HSE run on AgAs5Ba8 [No. 82], neutral Ag on the As site (site 2 of 2), cell size N_atoms = 28 finished: calculated largest energy gap near the Fermi level = 0.830 eV, calculated energy separation between the highest filled and lowest empty states = 0.200 eV, total spin magnetic moment of the cell = 2 μB, maximum site-projected spin moment = 0.156 μB
LDA run on AlGa2P3 [No. 8] finished: calculated largest energy gap near the Fermi level = 1.483 eV, calculated energy separation between the highest filled and lowest empty states = 1.483 eV
HSE run on WMo2S5Te, neutral S vacancy (site 5 of 5) in a sheet, 27-atom cell finished: calculated largest energy gap near the Fermi level = 1.442 eV, calculated energy separation between the highest filled and lowest empty states = 1.442 eV
HSE run on Al2Ga2MgO8Zn [No. 44] finished: calculated largest energy gap near the Fermi level = 5.427 eV, calculated energy separation between the highest filled and lowest empty states = 5.427 eV
HSE run on 4H-CSi [No. 186] finished: calculated largest energy gap near the Fermi level = 3.238 eV, calculated energy separation between the highest filled and lowest empty states = 3.238 eV [expt.: band gap = 3.2 eV (4H, 300 K)]
DD-r2SCANH run on AsCa2I [No. 166], neutral Ca vacancy, cell size N_atoms = 28 finished: calculated largest energy gap near the Fermi level = 1.502 eV, calculated energy separation between the highest filled and lowest empty states = 1.202 eV, total spin magnetic moment of the cell = 2 μB, maximum site-projected spin moment = 0.402 μB
HSE run on As6Ga7Sb [No. 8], S replacing As (site 1 of 3), 1/12 substitution finished: calculated largest energy gap near the Fermi level = 0.368 eV, calculated energy separation between the highest filled and lowest empty states = 0.000 eV
HSE run on CrGaO6V2 [No. 146], neutral vanadium on the Cr site, cell size N_atoms = 40 finished: calculated largest energy gap near the Fermi level = 2.502 eV, calculated energy separation between the highest filled and lowest empty states = 2.502 eV, total spin magnetic moment of the cell = 5 μB, maximum site-projected spin moment = 2.541 μB
TASK run on beta-BiO4Ta finished: calculated largest energy gap near the Fermi level = 4.010 eV, calculated energy separation between the highest filled and lowest empty states = 4.010 eV [expt.: band gap = 2.77 eV (powder, UV-visible diffuse reflectance)]
RS-DDH run on Al2ClITe2 [No. 8] finished: calculated largest energy gap near the Fermi level = 3.222 eV, calculated energy separation between the highest filled and lowest empty states = 3.222 eV
RS-DDH run on CrLi2O4 [No. 148], F replacing O (site 3 of 4), 1/24 substitution finished: calculated largest energy gap near the Fermi level = 4.611 eV, calculated energy separation between the highest filled and lowest empty states = 4.611 eV, total spin magnetic moment of the cell = 1 μB, maximum site-projected spin moment = 0.821 μB
r2SCAN+D3(BJ) run on RbTaSBr4 [C2], neutral Br vacancy (3-fold site), 28-atom cell finished: calculated largest energy gap near the Fermi level = 1.971 eV, calculated energy separation between the highest filled and lowest empty states = 0.126 eV